According to PET-OMAD-S (machine-learned potential), trigonal Ga1 In1 N3 Sc1 [P3m1] has a shear modulus (Hill average) of 93.50 GPa, a Young's modulus (Hill average) of 241.7 GPa, an elastic constant C11 of 342.1 GPa, an elastic constant C12 of 149.3 GPa, an elastic constant C13 of 98.07 GPa and an elastic constant C33 of 371.7 GPa.
At the DFT (PBEsol) level, cubic Ga1 Mn3 N1 [Pm-3m] shows a volume of 10 Å³/atom. Experimentally, it has a volume of 11.85 Å³/atom (diffraction).